Calculated properties

When wurtzite magnesium oxide (shear strain of +5.4% between the [1-100] and [0001] directions) is calculated with rigid-ion Morse (force field), the energy relative to the unstrained cell is 4.468 meV/atom and the shear stress is 2.198 GPa.

When hexagonal CoPd (P-6m2) (under uniaxial strain of -0.75% in the [0001] direction) is calculated with DFT (PBEsol), the mean transverse strain is 0.196 %.

When tetragonal Mn2AuIn (P4/mmm) is calculated with DFT (r2SCAN), the calculated band gap is 0.0 eV.

We ran GFN1-xTB (tight binding) on Mo3ReS8 (Pmm2) (+0.8% biaxial strain in the (010) plane) (remark: doubtful: it relaxed to a cell whose proportions differ from the given one's by over 8%) and found that its volume is 18 Å³/atom.

As measured, ZnSe (P63mc) has a volume of 22.39 Å³/atom (diffraction). We ran revPBE+D3 on wurtzite ZnSe (P63mc) and found that its volume is 23 Å³/atom.

We ran DFT (PBEsol) on Sn2GePb (P3m1) and found that its density of states within about 0.2 eV of the Fermi level is 0.173 states/eV per atom.

When zinc-blende aluminum phosphide is calculated with LDA (VWN) (remark: doubtful: it includes the strain energy of another functional's geometry), the energy relative to the wurtzite structure is -3.72 meV/atom.

We ran Stillinger-Weber (force field) on CdHgS2 (R3m) (remark: without LO-TO splitting) and found that its highest zone-center phonon is 370 cm-1.

In the lab, SnO2 (rutile, P42/mnm) shows a formation enthalpy of -138.8 kcal/mol. When trigonal tin dioxide (P3_121) is calculated with PBE+D3(BJ) (remark: doubtful: it includes the strain energy of another functional's geometry), the formation energy is -1.4 eV/atom.

We ran Stillinger-Weber (force field) on trigonal Cd3Zn3S5Se (P3m1) and found that its lowest optical phonon at the zone centre (negative if imaginary) is 42.40 cm⁻¹.

Experiment gives ZnTe (P63mc) a band gap of 2.3 eV (nanostructure, micro-photoluminescence of single nanowires at room temperature). We ran GLLB-SC on wurtzite zinc telluride (P6_3mc) and found that its calculated smallest direct gap is 2.118 eV.

We ran SevenNet-0+D3(BJ) (machine-learned potential) on trigonal Al3As2Sb (P3m1) (biaxial ε∥ = -1%, (0001) plane) and found that its energy relative to the unstrained cell is 1.788 meV/atom and its mean in-plane stress, positive in tension is -1.179 GPa.

When WMoSeTe3 (P3m1) (+2.4% biaxial strain in the (0001) plane) is calculated with rev-vdW-DF2, the volume is 25 Å³/atom.

When a sheet of NbMo2S4TeSe is calculated with DFT (PBEsol) (remark: doubtful), the work function is 5.2 eV.

We ran DFT (PBE) on triclinic Rh2CoZn5 (P-1) and found that its formation energy is -0.2 eV/atom.

When LiCaGa (P-6m2) is calculated with DFT (PBEsol), the formation energy is -0.3 eV/atom.

We ran r²SCAN+D3(BJ) on rhombohedral HgGaSSe (R3m) (using the InGaSSe cell parameters) and found that its mean distance to the nearest neighbour is 2.505 Å and its mean distance from the Hg site to its 4 nearest neighbours is 2.603 Å.

We ran rev-vdW-DF2 on tetragonal ZnPbS2 (P4/nmm) (at 2 GPa) and found that its density of states within about 0.2 eV of the Fermi level is 0.195 states/eV per atom.

We ran SevenNet-l3i5 (machine-learned potential) on trigonal Cu2AgSn2 (P3m1) and found that its formation energy is 0.0 eV/atom.

When TiPt2NiSi4 (Pm) (-1% uniaxial strain along [010]) is calculated with DFT (PBE), the lattice constant a is 5.529 Å, the lattice constant b is 3.472 Å, the lattice constant c is 6.146 Å, the density is 8.571 g/cm³, the mean distance to the nearest neighbour is 2.427 Å and the shortest distance from Pt to its first shell of neighbours is 2.427 Å.

When LiInOTe (Pmm2) (-0.75% biaxial strain in the (001) plane) is calculated with DFT (PBE), the lattice constant a is 3.729 Å, the lattice constant b is 4.107 Å, the lattice constant c is 5.748 Å, the density is 5.005 g/cm³, the mean distance to the nearest neighbour is 2.315 Å and the shortest distance from O to its first shell of neighbours is 2.157 Å.

We ran MS2 on InHfN2F (P-6m2) (on the lattice of GaHfN2F) and found that its calculated smallest direct gap is 1.101 eV.

When trigonal NbWMo2Se8 (P3m1) is calculated with PBE+D3(BJ), the lattice constant a is 3.314 Å, the lattice constant c is 25.34 Å, the density is 7.581 g/cm³, the mean distance to the nearest neighbour is 2.546 Å, the shortest distance from W to its first shell of neighbours is 2.542 Å and the longest distance from W to its first shell of neighbours is 2.542 Å.

When hexagonal RuCuGa6 (P-6m2) is calculated with DFT (PBE) (remark: doubtful), the density of states within about 0.2 eV of the Fermi level is 0.394 states/eV per atom.